Q: What does PBEsol give for Sr4IrAg3 in R-3m?
A: The electronic DOS in a window of about ±0.2 eV centered on the Fermi energy is 0.521 states/eV per atom, the Hill shear modulus is 18.33 GPa, the polycrystalline Young's modulus (Hill) is 47.79 GPa, the C11 is 64.79 GPa, the C12 is 31.17 GPa and the C13 is 24.46 GPa.

Task: estimate the MVS result for C12H12Br4CuN2 in P-1 (remark: doubtful: a missing or small moment may come from starting with too little spin, or none).
Answer: calculated band gap E_g 0.00 eV

Task: estimate the PBEsol result for LaPd3 in P63/mmc.
Answer: average volume per atom 18.0 Å³/atom
In experiments on LaPd3 (Pm-3m), the volume is 18.89 Å³/atom (diffraction).

Task: estimate the LAK result for Co5Ta3 in Cmmm, #65 (under uniaxial strain of -3.6% in the [010] direction).
Answer: electronic DOS in a window of about ±0.2 eV centered on the Fermi energy 0.782 states/eV per atom

Task: estimate the r²SCAN result for CaCoF5 in C2/m (-3% biaxial strain in the (001) plane) (remark: doubtful).
Answer: E(ε) − E(0) 22.70 meV atom⁻¹

Q: What does BLYP give for RhAgRb2F6 in Fm-3m, #225 (remark: doubtful: it includes the strain energy of another functional's geometry)?
A: The heat of formation is -2.20 eV atom⁻¹.

Q: What does HSE06 give for Mg2Cd5Se7 in R3m, #160?
A: The calculated band gap E_g is 1.83 eV.

Q: What does MACE-MPA-0 (machine-learned potential) give for CuInS2 in Aem2?
A: The Hill shear modulus is 20.90 GPa, the polycrystalline Young's modulus (Hill) is 56.08 GPa, the maximum zone-centre vibrational frequency of the computational cell is 322.5 cm^-1, the energy per atom referenced to the I-42d atomic arrangement is 30.74 meV atom⁻¹, the Voigt-Reuss-Hill Poisson ratio ν_VRH is 0.342 and the polycrystalline longitudinal sound velocity is 4.353 km s⁻¹.

Q: What does rigid-ion Morse (force field) give for Sc2O3 in Pbca, #61 ((100) biaxial strain, ε = +2.4%)?
A: The E(ε) − E(0) is 13.78 meV atom⁻¹ and the mean biaxial stress (tension positive) is 7.641 GPa.

Task: estimate the HISS result for IrAg2Br6 in R-3, #148 (using the Ag2IrCl6 cell parameters).
Answer: calculated band gap E_g 0.00 eV

Q: What does r²SCAN give for CuRhNi2Al2 in Amm2?
A: The density is 7.656 g/cc, the average nearest-neighbor distance ⟨d_NN⟩ is 2.493 Å, the lattice parameter a is 3.661 Å, the length of lattice vector b is 3.738 Å, the lattice parameter c is 10.71 Å and the average distance from the Rh site to its 12 nearest neighbors is 2.570 Å.

Q: What does SevenNet-0 (machine-learned potential) give for ZrSr2O2Se2 in I4/mmm, #139?
A: The C44 is 15.40 GPa, the Voigt-Reuss-Hill Poisson ratio ν_VRH is 0.288, the polycrystalline longitudinal sound velocity is 4.603 km s⁻¹, the aggregate shear-wave velocity V_S is 2.511 km s⁻¹ and the Debye temperature from elastic constants is 302.7 K.

Q: What does BEEF-vdW give for KHgPS4 in I-4?
A: The hole eff. mass (directional harmonic avg.) is 3.332 mₑ.

Task: estimate the r²SCAN result for In2Sr3Ge4 in C2/m, #12.
Answer: average volume per atom 26.8 Å³/atom

Q: What does HSE06 give for Al4Ga3InN2Sb6 in Cm, #8?
A: The calculated direct gap E_g,dir is 0.264 eV.

Q: What does r²SCAN give for AlFeLa2O6 in C2/m, #12 ((001) biaxial strain, ε = +2%)?
A: The lattice parameter a is 9.639 Å, the length of lattice vector b is 5.556 Å, the lattice parameter c is 5.486 Å, the density is 6.404 g/cc, the average nearest-neighbor distance ⟨d_NN⟩ is 2.026 Å and the distance from lanthanum to the closest atom in its first coordination shell is 2.397 Å.